DFT results

PET-MAD-S 1.6 (machine-learned potential) run on Nb3V4Sn2 (P-3m1) finished: second-order elastic constant C44 = 39.97 GPa, polycrystalline Poisson's ratio ν (Hill average) = 0.332, polycrystalline longitudinal sound velocity = 5.156 km/s, transverse elastic wave velocity in the polycrystal = 2.583 km/s, Debye temperature from elastic wave velocities = 338.9 K
PET-OMAD-S (machine-learned potential) run on Pd-Ag-Cu-In compound Pd2AgCuIn (R3m, rhombohedral) finished: second-order elastic constant C44 = 43.11 GPa, polycrystalline Poisson's ratio ν (Hill average) = 0.365, polycrystalline longitudinal sound velocity = 4.166 km/s, transverse elastic wave velocity in the polycrystal = 1.921 km/s, Debye temperature from elastic wave velocities = 257.1 K
SevenNet-l3i5 (machine-learned potential) run on CaLaZn (I4mm) finished: second-order elastic constant C44 = 11.59 GPa, polycrystalline Poisson's ratio ν (Hill average) = 0.303, polycrystalline longitudinal sound velocity = 2.850 km/s, transverse elastic wave velocity in the polycrystal = 1.514 km/s, Debye temperature from elastic wave velocities = 160.6 K
PET-MAD-S 1.6 (machine-learned potential) run on magnesium lanthanum palladium silicide (MgLaPdSi2) (I-4m2, tetragonal) finished: second-order elastic constant C44 = 56.53 GPa, polycrystalline Poisson's ratio ν (Hill average) = 0.260, polycrystalline longitudinal sound velocity = 5.103 km/s, transverse elastic wave velocity in the polycrystal = 2.906 km/s, Debye temperature from elastic wave velocities = 357.6 K
MACE-MPA-0 (machine-learned potential) run on hafnium vanadium carbide (HfV3C4) (R-3m, rhombohedral) finished: second-order elastic constant C44 = 218.2 GPa, polycrystalline Poisson's ratio ν (Hill average) = 0.259, polycrystalline longitudinal sound velocity = 8.280 km/s, transverse elastic wave velocity in the polycrystal = 4.722 km/s, Debye temperature from elastic wave velocities = 728.8 K
PET-OMAD-S (machine-learned potential) run on Cs2SnBr4I2 (I4/mmm, tetragonal) finished: second-order elastic constant C44 = 8.09 GPa, polycrystalline Poisson's ratio ν (Hill average) = 0.262, polycrystalline longitudinal sound velocity = 2.007 km/s, transverse elastic wave velocity in the polycrystal = 1.139 km/s, Debye temperature from elastic wave velocities = 112.3 K
PET-MAD-S 1.6 (machine-learned potential) run on Ti-Ru-Cu compound Ti5Ru4Cu (P4/m, tetragonal) finished: second-order elastic constant C44 = 76.39 GPa, polycrystalline Poisson's ratio ν (Hill average) = 0.274, polycrystalline longitudinal sound velocity = 5.572 km/s, transverse elastic wave velocity in the polycrystal = 3.107 km/s, Debye temperature from elastic wave velocities = 421.9 K
PET-OMAD-S (machine-learned potential) run on Y-Nb-Ru compound YNb2Ru3 (P4/mmm, tetragonal) finished: second-order elastic constant C44 = 51.11 GPa, polycrystalline Poisson's ratio ν (Hill average) = 0.323, polycrystalline longitudinal sound velocity = 5.123 km/s, transverse elastic wave velocity in the polycrystal = 2.620 km/s, Debye temperature from elastic wave velocities = 341.4 K
PBEsol run on Hf-Sn compound Hf2Sn (I4/mcm, tetragonal) finished: second-order elastic constant C44 = 82.43 GPa, polycrystalline Poisson's ratio ν (Hill average) = 0.267, polycrystalline longitudinal sound velocity = 4.207 km/s, transverse elastic wave velocity in the polycrystal = 2.373 km/s, Debye temperature from elastic wave velocities = 282.6 K
PET-OMat-S (machine-learned potential) run on W-Mo compound W4Mo3 (R3m, rhombohedral) finished: second-order elastic constant C44 = 140.5 GPa, polycrystalline Poisson's ratio ν (Hill average) = 0.293, polycrystalline longitudinal sound velocity = 5.453 km/s, transverse elastic wave velocity in the polycrystal = 2.952 km/s, Debye temperature from elastic wave velocities = 389.1 K
r²SCAN run on tetragonal KN3 (I4/mcm, tetragonal) finished: second-order elastic constant C44 = 11.36 GPa, polycrystalline Poisson's ratio ν (Hill average) = 0.259, polycrystalline longitudinal sound velocity = 4.614 km/s, transverse elastic wave velocity in the polycrystal = 2.630 km/s, Debye temperature from elastic wave velocities = 343.6 K; vs experiment: C44 = 8.8 GPa (ultrasonic)
r²SCAN run on Be2SnSiSb4 (I-4) finished: second-order elastic constant C44 = 46.18 GPa, polycrystalline Poisson's ratio ν (Hill average) = 0.224, polycrystalline longitudinal sound velocity = 4.592 km/s, transverse elastic wave velocity in the polycrystal = 2.739 km/s, Debye temperature from elastic wave velocities = 302.9 K
MACE-MPA-0+D3(BJ) (machine-learned potential) run on ScBiSe3 (R3m) finished: second-order elastic constant C44 = 17.33 GPa, polycrystalline Poisson's ratio ν (Hill average) = 0.283
MACE-MPA-0 (machine-learned potential) run on Fe-Ni compound FeNi6 (I4/mmm, tetragonal) finished: second-order elastic constant C44 = 134.0 GPa, polycrystalline Poisson's ratio ν (Hill average) = 0.304, polycrystalline longitudinal sound velocity = 6.120 km/s, transverse elastic wave velocity in the polycrystal = 3.248 km/s, Debye temperature from elastic wave velocities = 484.8 K
PET-OMat-S (machine-learned potential) run on Ca-Mg-In compound Ca4MgIn3 (R-3m, rhombohedral) finished: second-order elastic constant C44 = 15.78 GPa, maximum zone-centre vibrational frequency of the computational cell = 196.8 cm-1, polycrystalline Poisson's ratio ν (Hill average) = 0.258, polycrystalline longitudinal sound velocity = 3.856 km/s, transverse elastic wave velocity in the polycrystal = 2.201 km/s, Debye temperature from elastic wave velocities = 236.8 K
PET-MAD-S 1.6 (machine-learned potential) run on zircon-type ScAsO4 finished: second-order elastic constant C44 = 84.21 GPa, polycrystalline Poisson's ratio ν (Hill average) = 0.292, polycrystalline longitudinal sound velocity = 7.589 km/s, transverse elastic wave velocity in the polycrystal = 4.111 km/s, Debye temperature from elastic wave velocities = 603.8 K
PET-OMat-S (machine-learned potential) run on Mg-Sc-Co compound Mg2Sc2Co (I4/mmm, tetragonal) finished: second-order elastic constant C44 = 43.00 GPa, polycrystalline Poisson's ratio ν (Hill average) = 0.256, polycrystalline longitudinal sound velocity = 5.349 km/s, transverse elastic wave velocity in the polycrystal = 3.065 km/s, Debye temperature from elastic wave velocities = 372.3 K
PBEsol run on In4GaAsSb4 (I-4m2, tetragonal) finished: second-order elastic constant C44 = 29.29 GPa, polycrystalline Poisson's ratio ν (Hill average) = 0.290, Vickers hardness HV from an empirical formula = 3.421 GPa, polycrystalline longitudinal sound velocity = 3.683 km/s, transverse elastic wave velocity in the polycrystal = 2.003 km/s, Debye temperature from elastic wave velocities = 209.4 K
PET-OMat-S (machine-learned potential) run on La-Sc compound La2Sc3 (R-3m, rhombohedral) finished: second-order elastic constant C44 = 24.73 GPa, polycrystalline Poisson's ratio ν (Hill average) = 0.235, polycrystalline longitudinal sound velocity = 3.732 km/s, transverse elastic wave velocity in the polycrystal = 2.197 km/s, Debye temperature from elastic wave velocities = 236.1 K
PET-OMat-S (machine-learned potential) run on vanadium niobium oxide (VNbO4) (P-42_1m, tetragonal) finished: second-order elastic constant C44 = 59.36 GPa, polycrystalline Poisson's ratio ν (Hill average) = 0.322, polycrystalline longitudinal sound velocity = 7.759 km/s, transverse elastic wave velocity in the polycrystal = 3.972 km/s, Debye temperature from elastic wave velocities = 584.7 K
PET-MAD-S 1.6 (machine-learned potential) run on HgPo (P3_121, trigonal) finished: second-order elastic constant C44 = 14.85 GPa, polycrystalline Poisson's ratio ν (Hill average) = 0.276, polycrystalline longitudinal sound velocity = 1.643 km/s, transverse elastic wave velocity in the polycrystal = 0.914 km/s, Debye temperature from elastic wave velocities = 93.13 K
PET-OMat-S (machine-learned potential) run on Ti-Ni-Cu compound TiNi4Cu3 (I4/mmm, tetragonal) finished: second-order elastic constant C44 = 102.7 GPa, polycrystalline Poisson's ratio ν (Hill average) = 0.328, polycrystalline longitudinal sound velocity = 5.561 km/s, transverse elastic wave velocity in the polycrystal = 2.816 km/s, Debye temperature from elastic wave velocities = 414.7 K
PET-OMat-S (machine-learned potential) run on Fe-Co-Ni compound FeCo2Ni (P4mm, tetragonal) finished: second-order elastic constant C44 = 112.2 GPa, polycrystalline Poisson's ratio ν (Hill average) = 0.291, polycrystalline longitudinal sound velocity = 5.576 km/s, transverse elastic wave velocity in the polycrystal = 3.029 km/s, Debye temperature from elastic wave velocities = 452.0 K
PET-OMat-S (machine-learned potential) run on Nb-Au compound NbAu4 (I4/m, tetragonal) finished: second-order elastic constant C44 = 47.38 GPa, polycrystalline Poisson's ratio ν (Hill average) = 0.399, polycrystalline longitudinal sound velocity = 3.410 km/s, transverse elastic wave velocity in the polycrystal = 1.399 km/s, Debye temperature from elastic wave velocities = 180.5 K
SG4 run on Cs2InCl5 (I4mm) finished: second-order elastic constant C44 = 4.01 GPa, polycrystalline Poisson's ratio ν (Hill average) = 0.302, polycrystalline longitudinal sound velocity = 2.004 km/s, transverse elastic wave velocity in the polycrystal = 1.067 km/s, Debye temperature from elastic wave velocities = 106.7 K
PET-OMAD-S (machine-learned potential) run on Y-Pd-Ag-Ga compound Y4PdAg2Ga (R-3m, rhombohedral) finished: second-order elastic constant C44 = 28.08 GPa, polycrystalline Poisson's ratio ν (Hill average) = 0.331, polycrystalline longitudinal sound velocity = 4.064 km/s, transverse elastic wave velocity in the polycrystal = 2.041 km/s, Debye temperature from elastic wave velocities = 242.7 K
PET-MAD-S 1.6 (machine-learned potential) run on lanthanum palladium silver phosphide (La2Pd3AgP4) (P-4m2, tetragonal) finished: second-order elastic constant C44 = 30.49 GPa, polycrystalline Poisson's ratio ν (Hill average) = 0.367
PET-OMat-S (machine-learned potential) run on MgNi2In (P63/mmc) finished: second-order elastic constant C44 = 30.52 GPa, polycrystalline Poisson's ratio ν (Hill average) = 0.320, polycrystalline longitudinal sound velocity = 4.757 km/s, transverse elastic wave velocity in the polycrystal = 2.448 km/s, Debye temperature from elastic wave velocities = 327.9 K
MACE-MPA-0 (machine-learned potential) run on aluminum zirconium tantalum oxide (AlZrTaO6) (P4_2nm, tetragonal) finished: second-order elastic constant C44 = 104.0 GPa, polycrystalline Poisson's ratio ν (Hill average) = 0.282, polycrystalline longitudinal sound velocity = 7.168 km/s, transverse elastic wave velocity in the polycrystal = 3.949 km/s, Debye temperature from elastic wave velocities = 581.0 K
MACE-MPA-0 (machine-learned potential) run on scandium sulfide (Sc3S2) (R-3m, rhombohedral) finished: second-order elastic constant C44 = 55.38 GPa, polycrystalline Poisson's ratio ν (Hill average) = 0.251, polycrystalline longitudinal sound velocity = 6.635 km/s, transverse elastic wave velocity in the polycrystal = 3.824 km/s, Debye temperature from elastic wave velocities = 469.6 K
r²SCAN+rVV10 run on InGeTe3 (P-31m, trigonal) finished: second-order elastic constant C44 = 8.56 GPa, polycrystalline Poisson's ratio ν (Hill average) = 0.258
PBEsol run on nickel nitride (Ni8N) (Fm-3m, cubic) finished: second-order elastic constant C44 = 91.98 GPa, largest atomic spin magnetic moment = 0.622 Bohr magnetons, polycrystalline Poisson's ratio ν (Hill average) = 0.349, polycrystalline longitudinal sound velocity = 6.121 km/s, transverse elastic wave velocity in the polycrystal = 2.950 km/s, Debye temperature from elastic wave velocities = 458.1 K